How well do first-principles methods describe NaYbO2 (R-3m)?

### Band gap
| source | value | notes |
|---|---|---|
| r2SCAN | 0.60 eV | calculated |
| lab | 4.5 eV | optical absorption |

### Lattice constant c
| source | value | notes |
|---|---|---|
| HSE06 | 16.48 Å | calculated |
| lab | 16.523 Å | single crystal, 296 K, single-crystal X-ray diffraction |
| lab | 16.53 Å | α-NaFeO2 type |
| lab | 16.459 Å | 10 K, synchrotron powder X-ray diffraction |

### Lattice constant a
| source | value | notes |
|---|---|---|
| HSE06 | 3.316 Å | calculated |
| lab | 3.35 Å | α-NaFeO2 type |